Computed values

PET-OMAD-S+D3(BJ) (machine-learned potential) predicts that MoSSe (space group P3̄m1) (ordering with P3̄m1 symmetry, 25% of pairs unlike) has an energy relative to the P-6m2 order with 30% unlike pairs of -2.508 meV/atom.
DFT-PBEsol gives YCuTe₂ (yttrium copper telluride) (space group P3m1) ((101̄0) in-plane biaxial strain of +2.4%) a volume of 27.8 Å³ per atom.
DFT (r2SCAN) predicts that ZrCr₂N₃ (zirconium chromium nitride) (space group I4/mmm) (remark: not the ground state) has a net magnetic moment of 0.96 μB per atom.
DFT-PBEsol gives vacancy-ordered double perovskite TiCs₂Cl₆ a lowest optical phonon at the zone centre (negative if imaginary) of 49.27 cm⁻¹, a mean electronic relative permittivity of 3.326, a long-wavelength refractive index (mean over directions) of 1.824 and a birefringence (extraordinary less ordinary index) of 0.000.
r²SCAN+D3(BJ) predicts that Mo₂Se₃Te (space group Imm2) ((010) in-plane biaxial strain of +1.5%) has a calculated band gap of 0.59 eV. Experiment gives Mo2Se3Te (alloy, P63/mmc) an optical gap of 1.42 eV (1 layer, photoluminescence peak).
hybrid DFT (HSE06) predicts that Ga₂CS (space group R3m) has a calculated smallest direct gap of 2.325 eV.
DFT-PBE predicts that Cu₂GaAlS₄ (copper gallium aluminum sulfide) (space group I4̄) has a density of 3.850 g/cm³, a mean distance to the nearest neighbour of 2.297 Å, a lattice constant a of 5.356 Å, a lattice constant c of 10.59 Å and a mean distance from the Cu site to its 4 nearest neighbours of 2.319 Å.
HSE06@PBE predicts that MgI2 (space group R-3m) has a calculated smallest direct gap of 4.617 eV.
rev-vdW-DF2 predicts that MoTa₂VO₈ (molybdenum tantalum vanadium oxide) (space group Cm) ((001) in-plane biaxial strain of +1%) has a density of states within about 0.4 eV of the Fermi level of 0.343 states/eV per atom, a spin polarisation near the Fermi level of -15.73 % and a largest spin moment on one atom of 1.902 μB.
DFT-PBEsol gives VNbO5 (space group Pm) (+0.8% biaxial strain in the (001) plane) (remark: doubtful) a mean electron effective mass of 1.00 electron masses.
MACE-MPA-0 (machine-learned potential) gives the Mn-Fe-Pt compound MnFePt₆ (space group I4/mmm) a volume of 15.1 Å³ per atom.
DFT-PBE predicts that the Mn-Co compound MnCo (space group Pm3̄m) has an elastic constant C12 of 145.6 GPa, an elastic constant C44 of 128.4 GPa, a largest spin moment on one atom of 2.845 μB, a Poisson's ratio (Hill average) of 0.275, a longitudinal speed of sound in a polycrystal of 6.397 km/s and a transverse speed of sound in a polycrystal of 3.563 km/s.
hybrid DFT (HSE06) gives AuCr₂RuO₄ (gold chromium ruthenium oxide) (space group C2/m) (remark: not the ground state) a largest spin moment on one atom of 2.487 μB.
LDA+U predicts that K2AgFeF6 (space group Fm-3m) (remark: not the ground state) has a net magnetic moment of 0.50 μB per atom.
DFT-PBEsol predicts that HgZn₅S₆ (mercury zinc sulfide) (space group P3m1) has a volume of 20.1 Å³ per atom.
DFT-PBE gives ZrSbH3 (space group Cmcm) a formation energy of -0.15 eV per atom.